According to SevenNet-l3i5 (machine-learned potential), BaHfZn2 in P4/mmm (+2% uniaxial strain along [110], other dimensions held) (remark: doubtful: it relaxed to a cell whose proportions differ from the given one's by over 8%) has an energy relative to the unstrained cell of 2.773 meV/atom and a uniaxial stress, positive in tension of 1.761 GPa.
At the optB88-vdW level, manganese arsenide in P6_3/mmc (started as wurtzite) (remark: not the ground state) shows a net magnetic moment of 1.74 μB/atom. In experiments on it, the saturation moment per atom is 1.7 μB (hexagonal NiAs-type, single crystal, 0 K, magnetization).
At the MACE-MPA-0 (machine-learned potential) level, the Ir-Co compound IrCo2 in C2/c shows a shear modulus (Hill average) of 123.6 GPa and a Young's modulus (Hill average) of 316.2 GPa.
According to RPBE, the Al-Co compound AlCo in P4/nmm has a volume of 12.8 Å³/atom.
At the GGA-PBEsol level, the Au-In-Sn compound Au2In3Sn in R3m (+1.5% uniaxial strain along [1-100], other dimensions held) shows a density of states within about 0.2 eV of the Fermi level of 0.360 states/eV per atom, an energy relative to the unstrained cell of 1.595 meV/atom and a uniaxial stress, positive in tension of 1.381 GPa.
At the GGA-PBEsol level, Pb3Sn2TiO9 (lead tin titanium oxide) in Pm (+0.8% biaxial strain in the (001) plane) shows a mean electron effective mass of 0.46 m_e.
According to PBEsol0, Sc2GaN3 (scandium gallium nitride) in P-3m1 (-1.2% biaxial strain in the (0001) plane) has a calculated band gap of 2.54 eV.
According to PET-MAD-S 1.6 (machine-learned potential), rock salt scandium nitride in Fm-3m (+1% uniaxial strain along [001]) (remark: without LO-TO splitting) has a highest zone-center phonon frequency of 371 cm-1. Measurements on ScN (Fm-3m) find a highest zone-centre phonon of 340.7 cm⁻¹ (film, spectroscopic ellipsometry).